Simulation summary

- alpha-quartz GeO2: PBEsol0 theoretical minimum direct band gap 5.820 eV [measured: band gap 6.6 eV (hexagonal, quartz type)]
- Ge3SSe2 [Immm]: r²SCAN E_form -0.1 eV atom⁻¹
- MoAg [No. 65]: GGA-PBEsol lattice parameter a 3.412 angstrom, b-axis lattice constant 4.009 angstrom, unit-cell edge length c 4.605 angstrom, mass per unit volume 10.74 g cm⁻³, average nearest-neighbor distance 2.632 angstrom, minimum first-shell coordination distance d_min of Ag 2.632 angstrom
- Zn3SSeTe [No. 156], +1.5% (0001) biaxial strain: LDA (remark: doubtful: the gap is so narrow that the bands may be inverted) effective mass of electrons 0.06 m_0
- WMo5 [No. 10], uniaxial strain ∥ [100]: -1.5%: GGA-PBEsol (remark: doubtful) E_strain 3.378 meV/atom
- Al6S7 [No. 11]: GGA-PBEsol mass per unit volume 2.771 g cm⁻³, average nearest-neighbor distance 2.393 angstrom, lattice parameter a 8.325 angstrom, b-axis lattice constant 3.554 angstrom, unit-cell edge length c 15.92 angstrom, lattice parameter β (conventional cell) 100.7 degrees
- Ta3SbO10 [P4mm]: GGA-PBE E_form -2.3 eV atom⁻¹
- CrPCl [No. 187], at a pressure of 2 GPa: rev-vdW-DF2 theoretical bandgap 0.0 eV
- CrPtS4 [No. 10]: rev-vdW-DF2 theoretical bandgap 0.0 eV
- SnSSe, sheet: GGA-PBEsol (remark: without LO-TO splitting) maximum zone-center phonon frequency (no LO-TO splitting) 339 1/cm
- Ti2CoAl3 [No. 99], at a pressure of 7.5 GPa: r²SCAN N(E) within ~0.2 eV of E_F 0.694 states/eV per atom
- GaAlP2 [No. 156]: MS2 (remark: doubtful: the k-points may have missed a band edge, or a crossing of bands) effective mass of electrons 0.32 m_0
- KLuZr2O6 [Pmm2]: GGA-PBE (remark: doubtful) m_h* (harmonic average over directions) 2.626 m_0
- HfW2NbC4 [Pmm2]: GGA-PBE E_form -0.1 eV atom⁻¹
- Nb2ZrO6 [No. 71], -2.25% (001) biaxial strain: GGA-PBE N(E) within ~0.2 eV of E_F 0.975 states/eV per atom, mean in-plane stress σ_∥ (positive = tensile) -9.209 GPa
- Mo2Ti3N5 [No. 71]: PET-OMat-S (machine-learned potential) frequency of the lowest Γ-point optical mode (negative values denote imaginary frequencies) -82.10 1/cm
- InScO3 [No. 10]: GGA-PBE average volume per atom 12 Å3/atom
- GeZrO3 [No. 221], at a pressure of 6 GPa: GGA-PBEsol theoretical bandgap 1.5 eV
- SrTiO3 [No. 38], -1% (010) biaxial strain: GGA-PBE (remark: without LO-TO splitting) maximum zone-center phonon frequency (no LO-TO splitting) 539 1/cm [measured: unstrained SrTiO3 (cubic perovskite, Pm-3m): highest zone-centre phonon 544 cm⁻¹ (single crystal, 300 K, infrared ellipsometry)]
- Bi2Te [P4/nmm], at 2 GPa: PBEsol+D3(BJ) N(E) within ~0.2 eV of E_F 0.570 states/eV per atom
- Mg2ZnO3 [No. 12], -1.5% (001) biaxial strain: GGA-PBE lattice parameter a 12.98 angstrom, b-axis lattice constant 2.985 angstrom, unit-cell edge length c 6.097 angstrom, mass per unit volume 4.679 g cm⁻³, average nearest-neighbor distance 2.103 angstrom, minimum first-shell coordination distance d_min of O 2.095 angstrom
- CdHgZn2S4 [No. 156], P3m1-type order, 10% pairs of dissimilar atoms: SevenNet-l3i5 (machine-learned potential) E_form -0.6 eV atom⁻¹
- InGaN2 [P4/mmm], at 5 GPa: PBEsol+D3(BJ) (remark: doubtful) N(E) within ~0.2 eV of E_F 0.088 states/eV per atom
- NaAlSSe [No. 160], using the AgAlSSe cell parameters: PET-MAD-S 1.6 (machine-learned potential) frequency of the lowest Γ-point optical mode (negative values denote imaginary frequencies) 48.88 1/cm
- GeSi2 [No. 164], -1% (0001) biaxial strain: r²SCAN (remark: without LO-TO splitting) maximum zone-center phonon frequency (no LO-TO splitting) 502 1/cm
- Ti2SiGeO8 [No. 71], +0.5% (001) biaxial strain: r²SCAN effective mass of electrons 0.74 m_0
- SrCaTi2O6 [No. 121], -2.4% (001) biaxial strain: r2SCAN+D3(BJ)-ATM frequency of the lowest Γ-point optical mode (negative values denote imaginary frequencies) -92.18 1/cm, relative permittivity ε_r (electronic contribution, averaged over directions) 5.632, mean long-wavelength refractive index 2.373, birefringence (n_e − n_o) -0.027
- HfSeS [P-3m1], -4.5% biaxial strain in the (0001) plane, other dimensions held: PBE+D3(BJ) (remark: doubtful) E_strain 46.08 meV/atom
- Mn2Pt3Ni3 [No. 99], uniaxial strain ∥ [100]: +3%: GGA-PBEsol magnetic moment per atom 1.1 μB/atom
- CdB2I8 [No. 164], using the ZnB2I8 cell parameters: HSE06@PBE theoretical minimum direct band gap 1.244 eV
- In3Al2Sb5 [I-4m2]: LAK effective mass of electrons 0.04 m_0
- SnGe3S2Se2 [No. 6], uniaxial strain ∥ [010]: -2.4%: GGA-PBEsol m_h* (harmonic average over directions) 0.383 m_0